Calculated properties

Compound  Symmetry  System  Theory  Result  observed
CeRu4Si4  I4/mmm  -  DFT (r2SCAN)  enthalpy of formation -0.82 eV per atom  -
sodium orthotantalate  No. 15  -  DFT (r2SCAN)  enthalpy of formation -2.52 eV per atom  -
NaLi2Zn3P3  P3m1  no spin  r2SCAN+rVV10  enthalpy of formation -0.43 eV per atom  -
MgVHO₂  No. 123  -  DFT (r2SCAN)  highest magnetic moment on any atom 1.10 μ_B; μ_0M 0.00 T; energy advantage of parallel spin alignment over the best alternative arrangement -165 meV per magnetic atom  -
K₂NaMnF₆  No. 87  -  r2SCAN+U  enthalpy of formation -3.02 eV per atom  -
CsCoO₂  No. 43  -  hybrid DFT (HSE06)  magnetic moment 0.00 μB per atom  -
Yb₃O₄Cl  No. 123  -  DFT (r2SCAN)  enthalpy of formation -3.12 eV per atom  -
BaAl₂  No. 74  -  DFT (r2SCAN)  average volume per atom 27.2 Å³ per atom  -
SrCu₂ZnO₄  No. 107  -  hybrid DFT (HSE06)  computed VBM–CBM gap 1.99 eV  -
RbAlSe₂  No. 15  -  r2SCAN+rVV10  average volume per atom 30.7 Å³ per atom  -
MnCoP  No. 129  -  r2SCAN+rVV10  average volume per atom 12.0 Å³ per atom  MnCoP (Pnma): volume 11.64 Å³/atom (diffraction)
GeNb₂O₇  No. 15  -  DFT (r2SCAN)  theoretical density 5.56 g/cm3; energy above the convex hull of competing phases 48 meV per atom; E_coh 6.18 eV per atom  -